First-principles data

As measured, Mo0.5W0.5Se2 (monolayer, P63/mmc) has an optical gap of 1.57 eV (monolayer, 300 K, photoluminescence). WMoSe4 (#187) ((0001) plane strained biaxially by -1.2%) was studied in HSE06@PBE, where its computed energy gap equals 1.36 eV.

When unstrained Ru2Ge3 (tetragonal (high-temperature), P-4c2) is measured, the band gap is 0.34 eV (high-temperature phase, from resistivity, resistivity vs temperature). Ru2Ge3 (#116) ((001) plane strained biaxially by +0.75%) was studied in HSE06@PBE, where its computed energy gap equals 0.75 eV.

Sr2ZrSnO6 (#225) was studied in HSE06@PBE, where its computed energy gap equals 5.90 eV.

Within HSE06, In2GaN3 (#156) is found to have a computed energy gap of 0.94 eV.

Ti3Co3Ge2Si (#174) (ε_[1-100] = +3.6%, uniaxial) was studied in PBEsol, where its computed energy gap equals 0.00 eV.

InGa2AlS6 (R3) was studied in r2SCAN, where its computed energy gap equals 1.75 eV.

Experimentally, AuZn3 (primitive cubic, Pm-3n) has a band gap of 0 eV (a metal, no gap). Within LDA (VWN), AuZn3 (Pm-3m) is found to have a computed energy gap of 0.00 eV.

In experiments on Ba0.5Sr0.5TiO3 (alloy, Pm-3m), the optical gap is 3.2 eV (film, spin-coated at 8000 rpm on Si, annealed at 850 C, Tauc plot from reflectance). BaSrTi2O6 (#225) (ε_[110] = -1%, uniaxial) was studied in PBE, where its computed energy gap equals 1.77 eV.